{"compound": "NiCu2", "space_group": "I4/mmm", "system": "+1.6% biaxial strain in the (001) plane", "method": "DFT-PBE", "remark": "doubtful", "density of states within about 0.2 eV of the Fermi level [states/eV per atom]": 0.666}
{"compound": "orthorhombic ScIn2N3", "space_group": "No. 36", "system": "[001] axis strained uniaxially by -0.5%", "method": "DFT (r2SCAN)", "lattice constant a [Å]": 10.64, "lattice constant b [Å]": 6.140, "lattice constant c [Å]": 5.586, "density [g/cm³]": 5.762, "mean distance to the nearest neighbour [Å]": 2.123, "shortest distance from In to its first shell of neighbours [Å]": 2.163}
{"compound": "tetragonal HfNbC2", "space_group": "No. 123", "method": "MACE-MPA-0 (machine-learned potential)", "remark": "without LO-TO splitting", "highest zone-center phonon [cm-1]": 589}
{"compound": "39R-silicon carbide", "space_group": "No. 160", "system": "[0001] axis strained uniaxially by +0.75%", "experiment": "unstrained SiC (α, P63mc): electron mass = 0.6 m_e (averaged effective mass)", "method": "GFN1-xTB (tight binding)", "electron effective mass [m_e]": 0.64}
{"compound": "BiFeO3", "space_group": "P4mm", "system": "+3% biaxial strain in the (001) plane", "experiment": "unstrained BiFeO3 (R3c): volume = 12.40 Å³/atom (10 K, diffraction)", "method": "rev-vdW-DF2", "volume [Å³/atom]": 13.3}
{"compound": "hexagonal MgCo6Ge3Si3", "space_group": "No. 187", "system": "(0001) plane strained biaxially by -2.4%", "method": "DFT-PBE", "remark": "doubtful", "energy relative to the unstrained cell [meV/atom]": 18.00}
{"compound": "HfCo6Ge3Si3", "space_group": "P-6m2", "method": "MACE-MPA-0 (machine-learned potential)", "volume [Å³/atom]": 12.6}
{"compound": "orthorhombic Mg3SeTe2", "space_group": "No. 44", "system": "(010) plane strained biaxially by +0.75%", "method": "CHGNet 0.3.0 (machine-learned potential)", "lowest optical phonon at the zone centre (negative if imaginary) [cm⁻¹]": 43.99}
{"compound": "monoclinic HfZr2TiO8", "space_group": "No. 6", "method": "DFT-PBEsol", "shortest distance from O to its first shell of neighbours [Å]": 1.800, "longest distance from O to its first shell of neighbours [Å]": 2.164}
{"compound": "rhombohedral ScAl3O6", "space_group": "No. 148", "method": "HSE03", "calculated smallest direct gap [eV]": 6.913}
{"compound": "triclinic ordered Sn0.25Si0.75O2", "space_group": "No. 1", "method": "DFT (r2SCAN)", "volume [Å³/atom]": 18.9}
{"compound": "monoclinic ZrPtS4", "space_group": "No. 10", "method": "DFT (LDA)", "electron effective mass [m_e]": 0.47}
{"compound": "trigonal KRbAl2Ge2O8", "space_group": "No. 143", "system": "(0001) plane strained biaxially by +1%", "method": "DFT-PBE", "energy relative to the unstrained cell [meV/atom]": 0.885, "mean in-plane stress, positive in tension [GPa]": 1.015}
{"compound": "orthorhombic AgCuMn2As2", "space_group": "No. 25", "method": "DFT-PBEsol", "formation energy [eV/atom]": 0.05}
{"compound": "rhombohedral ScPd4AuZn2", "space_group": "No. 166", "method": "DFT-PBE", "density of states within about 0.2 eV of the Fermi level [states/eV per atom]": 0.467}
{"compound": "RbAlO2", "space_group": "Fd-3m", "experiment": "a = 7.91 Å (diffraction)", "method": "DFT-PBEsol", "density [g/cm³]": 3.687, "mean distance to the nearest neighbour [Å]": 2.140, "lattice constant a [Å]": 8.044, "mean distance from the Rb site to its 20 nearest neighbours [Å]": 3.394}
{"compound": "trigonal PbSi2CGe2", "space_group": "No. 156", "method": "PET-OMat-S (machine-learned potential)", "formation energy [eV/atom]": 0.30}
{"compound": "TaW6", "space_group": "C2/m", "system": "-2.4% biaxial strain in the (001) plane", "method": "EAM (force field)", "energy relative to the unstrained cell [meV/atom]": 30.33, "mean in-plane stress, positive in tension [GPa]": -12.74}
{"compound": "tetragonal GeTiO4", "space_group": "No. 115", "system": "at the lattice parameters of GeSnO4", "method": "DFT-PBEsol", "lowest optical phonon at the zone centre (negative if imaginary) [cm⁻¹]": 116.0, "mean electronic relative permittivity": 6.671}
{"compound": "Sb2Se2Te", "space_group": "R-3m", "method": "LDA (VWN)", "remark": "doubtful: the gap is so narrow that the bands may be crossed or inverted", "calculated band gap [eV]": 0.07}
{"compound": "trigonal WMoS3Te", "space_group": "No. 156", "system": "(0001) plane strained biaxially by -3%", "method": "DFT (LDA)", "electron effective mass [m_e]": 0.47}
{"compound": "cubic Ti3AlN4", "space_group": "No. 221", "method": "DFT-PBEsol", "density of states within about 0.2 eV of the Fermi level [states/eV per atom]": 0.375}
{"compound": "monoclinic Ga2Al2P3As", "space_group": "No. 6", "system": "under biaxial strain of +3.6% in the (100) plane, other dimensions fixed", "method": "DFT-PBEsol", "lowest optical phonon at the zone centre (negative if imaginary) [cm⁻¹]": 78.11}
{"compound": "orthorhombic InSbO2S2", "space_group": "No. 65", "method": "PET-MAD-S 1.6 (machine-learned potential)", "volume [Å³/atom]": 17.4}
{"compound": "triclinic Re2Se4Cl5", "space_group": "No. 1", "method": "rev-vdW-DF2", "magnetic moment [μB/atom]": 0.09}
{"compound": "orthorhombic Zr2CSi", "space_group": "No. 25", "method": "PET-MAD-S 1.6 (machine-learned potential)", "lowest optical phonon at the zone centre (negative if imaginary) [cm⁻¹]": -48.15}
{"compound": "CaTaNbO6", "space_group": "F-43m", "method": "rSCAN", "calculated smallest direct gap [eV]": 2.244}
{"compound": "Sr3NbTi2O9", "space_group": "P4/mmm", "system": "-4.5% biaxial strain in the (001) plane", "method": "DFT-PBE", "remark": "doubtful", "density of states within about 0.4 eV of the Fermi level [states/eV per atom]": 0.173}
{"compound": "orthorhombic Pb2CuO3", "space_group": "No. 71", "method": "AM05", "calculated band gap [eV]": 0.00}
{"compound": "rhombohedral ordered Ba0.5Sr0.5F2", "space_group": "No. 166", "method": "HSE06@PBE", "calculated band gap [eV]": 8.86}
{"compound": "GeSi3O8", "space_group": "P3m1", "method": "DFT-PBEsol", "remark": "doubtful", "hole mass (harmonic mean over directions) [m_e]": 1.803}
{"compound": "trigonal TiReS2Se2", "space_group": "No. 156", "system": "at the lattice parameters of SnReS2Se2", "method": "DFT-PBEsol", "magnetic moment [μB/atom]": 0.02}